When VTiC₂ (P4/mmm) is calculated with DFT (PBEsol), the cell volume per atom is 9.3 Å³/atom.
We ran r2SCAN meta-GGA on B11 TiAu (P4/nmm) and found that its cell volume per atom is 16.8 Å³/atom. As measured, TiAu (Pm-3m) has a volume of 17.23 Å³/atom (diffraction).
When BN (F-43m) (-1% biaxial strain in the (111) plane) is calculated with SevenNet-0 (machine-learned potential), the cell volume per atom is 5.8 Å³/atom. As measured, unstrained BN (F-43m) has a volume of 5.91 Å³/atom (diffraction).
When NbTaHfN₃ (I4mm) is calculated with MACE-MPA-0 (machine-learned potential), the cell volume per atom is 11.3 Å³/atom.
We ran PET-OMAD-S (machine-learned potential) on CaMg2N2 (P-3m1) and found that its cell volume per atom is 13.0 Å³/atom.
We ran GFN1-xTB (tight binding) on beta-Sn (I41/amd) and found that its cell volume per atom is 22.2 Å³/atom. Measurements on it find a volume of 27.05 Å³/atom (diffraction).
When B2 ZrRu (Pm-3m) (+1.5% biaxial strain in the (001) plane) is calculated with DFT (PBEsol), the cell volume per atom is 17.2 Å³/atom. In experiments on unstrained ZrRu (Pm-3m), the volume is 17.16 Å³/atom (diffraction).
When Ga₄AsN₃ (P4̄3m) is calculated with PET-OMAD-S (machine-learned potential), the cell volume per atom is 13.8 Å³/atom.
We ran r2SCAN meta-GGA on In₃Pt₂ (P3̄m1) and found that its cell volume per atom is 20.1 Å³/atom.
We ran PET-OMAD-S (machine-learned potential) on ordered Mg₀.₂₅Zn₀.₇₅F₂ (Immm) and found that its cell volume per atom is 11.5 Å³/atom.
When CuAuInSb (P3m1) is calculated with DFT (PBEsol), the cell volume per atom is 20.3 Å³/atom.
When zinc-blende AlAs (F-43m) (at 8 GPa) is calculated with PBE+rVV10L, the cell volume per atom is 21.2 Å³/atom. Experiment gives AlAs (F-43m) at ambient pressure a volume of 22.67 Å³/atom (diffraction).
When AuNb₃ (Pm3̄n) is calculated with rSCAN, the cell volume per atom is 17.9 Å³/atom. In the lab, it shows a volume of 17.73 Å³/atom (diffraction).
We ran DFT-LDA on wurtzite Si₀.₅Ge₀.₅ (P6₃mc) and found that its cell volume per atom is 20.6 Å³/atom.
We ran r2SCAN meta-GGA on CaRu2P2 (I4/mmm) and found that its cell volume per atom is 16.1 Å³/atom.
When zincblende CdTe (pressurized to 1.5 GPa) is calculated with r2SCAN meta-GGA, the cell volume per atom is 34.1 Å³/atom. Experimentally, CdTe (F-43m) at ambient pressure has a volume of 34.01 Å³/atom (diffraction).
When body-centered tetragonal In ((001)-plane biaxial strain: +1%) is calculated with DFT (PBEsol), the cell volume per atom is 25.8 Å³/atom. When unstrained In (I4/mmm) is measured, the volume is 26.14 Å³/atom (diffraction).
We ran PET-OMat-S (machine-learned potential) on NbZrCN (I4₁md) and found that its cell volume per atom is 11.9 Å³/atom.
When IrO₂ (P4₂/mnm) ((001)-plane biaxial strain: +2.4%) is calculated with SevenNet-l3i5 (machine-learned potential), the cell volume per atom is 11.3 Å³/atom. Experimentally, unstrained IrO2 (P42/mnm) has a volume of 10.68 Å³/atom (diffraction).
We ran PBEsol+D3 on rocksalt KF ((001)-plane biaxial strain: +1%) and found that its cell volume per atom is 18.6 Å³/atom. Experimentally, unstrained KF (Fm-3m) has a volume of 19.11 Å³/atom (diffraction).
When Mg3Sb2 (P-3m1) (+2% uniaxial strain along [11-20]) is calculated with MACE-MPA-0 (machine-learned potential), the cell volume per atom is 27.1 Å³/atom. In the lab, unstrained Mg3Sb2 (P-3m1) shows a volume of 26.18 Å³/atom (diffraction).
When Al₂InP₂As (I4̄m2) is calculated with PET-OMAD-S (machine-learned potential), the cell volume per atom is 22.8 Å³/atom.
When ordered In₀.₅Al₀.₅N (P3m1) ((0001)-plane biaxial strain: +1.6%) is calculated with DFT (PBEsol), the cell volume per atom is 13.2 Å³/atom.
We ran r2SCAN meta-GGA on AlTi₂C MAX phase (pressurized to 15 GPa) and found that its cell volume per atom is 12.7 Å³/atom.
We ran revPBE+D3 on cubic AlSb (uniaxially strained by -1.5% along [110]) and found that its cell volume per atom is 29.5 Å³/atom. When unstrained AlSb (F-43m) is measured, the volume is 28.86 Å³/atom (diffraction).
We ran PET-OMAD-S (machine-learned potential) on TaCu₃Se₄ (P4̄3m) and found that its cell volume per atom is 21.9 Å³/atom.
When In₂Au (Fm3̄m) (uniaxially strained by +1% along [001]) is calculated with SevenNet-0 (machine-learned potential), the cell volume per atom is 25.0 Å³/atom. When unstrained In2Au (Fm-3m) is measured, the volume is 22.91 Å³/atom (diffraction).
We ran DFT (PBEsol) on zincblende GaP and found that its cell volume per atom is 20.1 Å³/atom. Experimentally, it has a volume of 20.24 Å³/atom (diffraction).
When Mo₃Ta (P4/mmm) is calculated with DFT (PBEsol), the cell volume per atom is 15.9 Å³/atom.
We ran PET-OMat-S+D3(BJ) (machine-learned potential) on hexagonal Y₂O₂S (P3̄m1) and found that its cell volume per atom is 16.2 Å³/atom.
When Al₆P₅N (P31m) is calculated with DFT (PBE), the cell volume per atom is 18.7 Å³/atom.
When zincblende GaAs is calculated with DFT (PBE), the cell volume per atom is 23.9 Å³/atom. In the lab, GaAs (F-43m) shows a volume of 22.59 Å³/atom (diffraction).